Computed values

formula, space group, case, method, result, expt.
NbWGeSi3, "Cm, monoclinic", -, r²SCAN, unit-cell edge length a 8.686 angstrom; lattice parameter b 3.270 angstrom; c-axis length 6.555 angstrom; mass density 8.337 g cm⁻³; average distance from each atom to its closest neighbor 2.640 angstrom; conventional-cell β 111.9 deg, -
M'-YTaO4, P2/c, +1% uniaxial strain along [001], GGA-PBEsol, unit-cell edge length a 5.094 angstrom; lattice parameter b 5.403 angstrom; c-axis length 5.340 angstrom; mass density 7.601 g cm⁻³; average distance from each atom to its closest neighbor 1.981 angstrom; minimum first-shell distance around Y 2.286 angstrom, "YTaO4 (M' monoclinic, P2/c): density = 7.55 g/cm³ (lightly doped phosphor); YTaO4 (P2/c): a = 5.108 Å (powder XRD, on the paper's own axes)"
ZnO, P4/mmm, -1.2% biaxial strain in the (001) plane, rVV10, unit-cell edge length a 2.826 angstrom; c-axis length 3.510 angstrom; mass density 4.821 g cm⁻³; average distance from each atom to its closest neighbor 1.998 angstrom; minimum first-shell distance around Zn 1.998 angstrom; largest Zn–ligand distance in the first coordination shell 1.998 angstrom, unstrained ZnO (P63mc): density = 5.61 g/cm³ (theoretical density)
H2CdGeO4, Pm, -1% biaxial strain in the (001) plane, GGA-PBEsol, unit-cell edge length a 4.529 angstrom; lattice parameter b 3.010 angstrom; c-axis length 5.179 angstrom; mass density 5.909 g cm⁻³; average distance from each atom to its closest neighbor 1.397 angstrom; minimum first-shell distance around H 1.072 angstrom, -